Computed values

r2SCAN+D3(BJ) predicts that Hf1 Pt3 S6 Se2 in P3m1 has an E$_f$ of -0.83 eV/atom.
HISS predicts that Al2 Hf1 Mn3 in P4/mmm has a computed band-gap energy of 0.00 eV.
M06-HF predicts that full-Heusler Ba$_2$AuSb has a computed band-gap energy of 4.89 eV.
PBEsol predicts that B1 Ru3 V1 in Pm$\bar{3}$m has a DOS within ~0.2 eV of E$_F$ of 0.508 states/eV per atom, a polycrystalline shear modulus in the Voigt-Reuss-Hill approximation of 179.3 GPa, an E$_{VRH}$ of 442.8 GPa, a second-order elastic constant C$_{11}$ of 612.8 GPa, a second-order elastic constant C$_{12}$ of 111.1 GPa and a second-order elastic constant C$_{44}$ of 142.8 GPa.
HSE06 predicts that Mo1 S6 V2 in R$\bar{3}$ (+1.6% uniaxial strain along [11-20]) has a DOS within ~0.2 eV of E$_F$ of 0.466 states/eV per atom.
r2SCAN gives ordered Hg$_{0.25}$Zn$_{0.5}$Cd$_{0.25}$S$_{0.25}$Se$_{0.75}$ in Cm (-0.75% biaxial strain in the (001) plane) a cell volume per atom of 24.7 Å^3/atom.
N12 predicts that YRh in P21/m has a DOS within ~0.4 eV of E$_F$ of 0.525 states/eV per atom.
r2SCAN gives As1 Rh1 Se1 in P2$_1$3 (remark: without LO-TO splitting) a top zone-centre optical mode of 274 cm⁻¹.
PET-MAD-S 1.6 (machine-learned potential) gives PdInSn in P42/mmc a bulk elastic modulus of 79 GPa.
PBEsol predicts that MgCd3O4 in Pmmm has a DOS within ~0.2 eV of E$_F$ of 0.085 states/eV per atom.
OFR2 predicts that VFe4Pd in F-43m (on the lattice of NbFe4Pd) (remark: doubtful) has a net spin moment of 1.08 μB/atom.
vdW-DF-cx predicts that Al1 B2 N3 in Cm has a cell volume per atom of 8.7 Å^3/atom.
PBEsol predicts that Ca1 Hf1 Se3 in P$\bar{1}$ (remark: without LO-TO splitting) has a top zone-centre optical mode of 224 cm⁻¹.
r2SCAN predicts that F1 Gd1 Se1 in P4/nmm has an average electron effective mass of 0.38 m0.
GAM gives CdGeAsSb in Cc a cell volume per atom of 30.9 Å^3/atom.
revM06 gives Na2TiO3 in Imm2 a computed band-gap energy of 7.37 eV.
HSE06 predicts that C1 Si7 Sn2 in R3m has a cell volume per atom of 20.5 Å^3/atom.
rVV10 predicts that Br2 Cl1 Ti1 in P1 has a polycrystalline shear modulus in the Voigt-Reuss-Hill approximation of 12.00 GPa, an E$_{VRH}$ of 30.42 GPa, a largest local spin magnetic moment μ$_{spin}$ of 0.830 μ_B and a VRH Poisson's ratio of 0.268.
PBEsol gives Hf1 O8 Pb1 Zr2 in I$\bar{4}$2m (at 5 GPa) (remark: without LO-TO splitting) a top zone-centre optical mode of 680 cm⁻¹.
r2SCAN gives ordered Ga$_{0.2}$In$_{0.8}$N in I4/m a cell volume per atom of 12.1 Å^3/atom.
r2SCAN gives ordered In$_{0.5}$Ga$_{0.5}$N in R3m (-1% biaxial strain in the (0001) plane) an energy relative to the unstrained structure of 2.943 meV per atom and an average in-plane stress (σ$_{xx}$ + σ$_{yy}$)/2 (tensile > 0) of -3.386 GPa.
PET-OMAD-S (machine-learned potential) gives rock-salt InN in Fm$\bar{3}$m (-2.4% biaxial strain in the (110) plane, other dimensions held) (remark: without LO-TO splitting) a top zone-centre optical mode of 368 cm⁻¹. Experiment gives InN (F-43m) a highest zone-centre phonon of 457 cm⁻¹ (film, Raman scattering).
PBEsol gives Ge1 Li2 Mg1 Te4 in I$\bar{4}$ (-1% biaxial strain in the (001) plane) a cell volume per atom of 30.5 Å^3/atom.
PET-OMat-S+D3(BJ) (machine-learned potential) predicts that H2 N1 Na1 in P$\bar{4}$2$_1$m (-1.5% biaxial strain in the (001) plane) has a cell volume per atom of 9.3 Å^3/atom. Measurements on unstrained H2 N1 Na1 (Fddd) find a volume of 11.79 Å³/atom (diffraction).
r2SCAN gives Al2 O1 Ti6 in P$\bar{3}$m1 (on the lattice of Ti6In2O) a mean nearest-neighbour distance of 2.300 Å and an avg. NN distance at the Al site (12 neighbors) of 2.945 Å.
PBEsol predicts that C2 Sb1 Te1 Zr4 in P$\bar{6}$m2 has a cell volume per atom of 17.6 Å^3/atom.
LDA gives Cs2VMnF6 in Fm-3m a net spin moment of 0.20 μB/atom.
HSE06+D3(BJ) predicts that In1 S3 Sb1 in C2/m (remark: without LO-TO splitting) has a top zone-centre optical mode of 334 cm⁻¹.
PBEsol gives Ga1 Zn1 Zr1 in F$\bar{4}$3m a computed band-gap energy of 0.00 eV.
rev-vdW-DF2 gives Pt1 S6 Sn1 Zr1 in P3m1 (+1.5% shear strain between [1-100] and [0001]) a computed lowest direct bandgap of 1.138 eV.
PBEsol predicts that C2 Si1 Ti1 in P$\bar{4}$m2 (+0.8% uniaxial strain along [100]) has an energy relative to the unstrained structure of 0.656 meV per atom and a uniaxial stress (+ tensile, − compressive) of 2.289 GPa.
PBEsol predicts that M'-type YTaO$_4$ (-1.5% biaxial strain in the (010) plane) (remark: without LO-TO splitting) has a top zone-centre optical mode of 815 cm⁻¹. In experiments on unstrained YTaO4 (M' (modified monoclinic), P2/c), the highest zone-centre phonon is 818 cm⁻¹ (powder, Raman-active modes only, Raman spectroscopy).